First-principles data

At the HISS level, Ag$_3$Hg$_2$In$_3$Te$_6$Se$_2$ (space group P1) shows an electron effective mass m* of 0.08 m0. At the PBEsol level, substitutional In on the Bi site in Sr$_4$GaBi (space group C2/c) (1 in 4) shows a N(E) within ~0.4 eV of E$_F$ of 0.800 states/eV per atom. According to PBEsol, neutral Li on the Pb site (site 1 of 2) in LiFePb$_2$O$_6$ (space group R3) (40-atom cell, from the pure elements) has an energy of formation of -0.2 eV. At the r²SCAN level, substitutional Pb on the Al site in trititanium aluminide (Ti$_3$Al) (space group I4/mmm) (1 in 9) shows a unit-cell edge length a of 3.962 Å, a c of 8.592 Å, a ⟨d$_{NN}$⟩ (dopant site, 12-fold coordination) of 2.945 Å and a ΔV/V (per-atom volumes) of 1.315 %. According to HSEsol+SOC, anti-K2NiF4-type K$_4$OBr$_2$ (100) (12.8 Å film) has a calculated energy band gap of 2.1 eV. According to r²SCAN, neutral Y on the Bi site in YGeBi (space group Cmcm) (30-atom cell) has a mean outward NN displacement Δr around the defect of 0.014 Å and a greatest distance moved by any host atom of 0.327 Å. At the r²SCAN level, substitutional Al on the Ge site in SnPtGe (space group F$\bar{4}$3m) (1 in 8) shows a unit-cell edge length a of 6.252 Å, a ⟨d$_{NN}$⟩ (dopant site, 4-fold coordination) of 2.677 Å and a ΔV/V (per-atom volumes) of -0.638 %. At the PBEsol level, a neutral vacant Mn site in HMnNiO$_3$ (space group Cmc2$_1$) (24-atom cell, from the pure elements) shows an energy of formation of 3.7 eV. At the HSE06 level, B substituting for C (site 1 of 2) in TaNb2CN2 (space group P3m1) (1 in 8) shows a substitution energy E$_{sub}$ of 0.8 eV. At the r2SCAN+SOC level, the (110) surface of Nb5C2 (space group C2/c) (10.0 Å film) shows a N(E) within ~0.2 eV of E$_F$ of 0.544 states/eV per atom. At the PBEsol level, substitutional Br on the B site in AlB2-type magnesium diboride (1 in 48) shows a N(E) within ~0.4 eV of E$_F$ of 0.203 states/eV per atom. According to r2SCAN+D3(BJ)-ATM, substitutional Te on the Sb site (site 2 of 2) in Ga$_2$Al$_2$As$_3$Sb (space group Cm) (1 in 6) has a calculated energy gap between occupied and unoccupied states of 0.000 eV. At the HSE06 level, the (110) surface of TiAu2Al (space group Fm-3m) (6.8 Å film) shows a work function of 4.5 eV. According to r2SCAN+D3(BJ), a 2D form of silicon ditelluride (SiTe$_2$) (space group P2$_1$/c) (2 layers) has an energy of cleavage of 0.3 J/m^2. At the r²SCAN level, Mg$_3$VO$_4$ (space group Pm$\bar{3}$m) shows a highest spin moment of any atom of 2.558 μB. According to PBEsol, a thin film exposing the (010) face of ScZrZn$_2$ (about 14 Å thick ({110} on the underlying cubic axes)) has a unit-cell edge length a of 4.645 Å, a unit-cell parameter b of 6.608 Å, an average nearest-neighbor distance of 2.815 Å and a vertical distance between the top and bottom atoms of 11.75 Å. According to PBEsol, ordered Ba$_{0.5}$Sr$_{0.5}$Al (110) (space group Cmcm) (8.8 Å film) has a N(E) within ~0.2 eV of E$_F$ of 1.146 states/eV per atom. According to PBEsol, Y$_8$C$_3$N (space group R$\bar{3}$m) has a volume of 22 Å3/atom. At the LDA level, ordered MgSe$_{0.5}$Te$_{0.5}$ (110) (space group P4/mmm) (8.6 Å film) (remark: doubtful: it includes the strain energy of another functional's geometry) shows a γ$_{surf}$ of 0.4 J/m^2. At the r²SCAN level, a neutral vacant Nb site in HfTa$_2$Nb$_2$C$_5$ (space group R$\bar{3}$m) (40-atom cell, from the pure elements) shows an energy of formation of 5.5 eV. According to HISS+SOC, ordered PbS$_{0.5}$Se$_{0.5}$ (space group I4$_1$/amd) has a calculated direct band gap of 0.369 eV. When PbS0.5Se0.5 (alloy, Fm-3m) is measured, the band gap is 0.33 eV (300 K). At the rVV10 level, a neutral vacant Mo site (site 2 of 3) in Mo$_3$VS$_6$Se$_2$ (space group P3m1) (36-atom cell) shows a N(E) within ~0.4 eV of E$_F$ of 0.370 states/eV per atom, a spin polarisation in the vicinity of the Fermi level of -14.74 %, a net spin magnetic moment per cell of 2.487 μB and a highest spin moment of any atom of 0.767 μB. At the LDA level, substitutional Na on the Rh site in CsCl-type RhIn (space group Pm$\bar{3}$m) (1 in 16) (remark: doubtful: it includes the strain energy of another functional's geometry) shows a substitution energy E$_{sub}$ of 1.2 eV. At the r²SCAN level, Ge substituting for As in Ga4P3As (space group P2221) (1 in 4) shows a substitution energy E$_{sub}$ of 1.6 eV. At the r2SCAN+SOC level, Zr$_3$Ir$_2$AuAl$_3$ (10$\bar{1}$0) (space group P$\bar{6}$2m) (18.9 Å film) shows a N(E) within ~0.2 eV of E$_F$ of 0.430 states/eV per atom. At the HSE06 level, substitutional Ta on the Ti site (site 2 of 2) in Ti$_4$SnC$_2$P (space group P$\bar{6}$m2) (1 in 16) shows a N(E) within ~0.4 eV of E$_F$ of 0.248 states/eV per atom. According to r2SCAN+SOC, Sc$_4$HfN$_5$ (space group Immm) has a N(E) within ~0.2 eV of E$_F$ of 0.137 states/eV per atom. At the SCAN+rVV10 level, a neutral Cu interstitial in BaAlGeF (space group P4/nmm) (32-atom cell, from the pure elements) (remark: doubtful: it includes the strain energy of another functional's geometry) shows an energy of formation of 1.4 eV. At the PET-OMat-S (machine-learned potential) level, SrCuBi (space group Cmcm) shows a volume of 28 Å3/atom. At the PBEsol level, Ca$_6$Pt$_5$Ag (010) (space group Cmmm) (7.3 Å film) (remark: doubtful) shows a work function of 3.1 eV. At the GAM level, PtPdNi$_2$ (space group R$\bar{3}$m) shows a N(E) within ~0.2 eV of E$_F$ of 1.575 states/eV per atom, an avg. Fermi velocity v$_F$ of 2.738 10⁵ m/s, a spin polarisation in the vicinity of the Fermi level of -79.82 % and a highest spin moment of any atom of 0.845 μB. According to HSE06, Pt$_5$In$_3$ (space group Pbam) has a N(E) within ~0.4 eV of E$_F$ of 0.256 states/eV per atom.